First-principles data

Task: estimate the HSE06 result for tetragonal barium tungstate.
Answer: static dielectric constant 9.1
Experimentally, it has a static permittivity of 8.4 (powder, microwave permittivity measurement).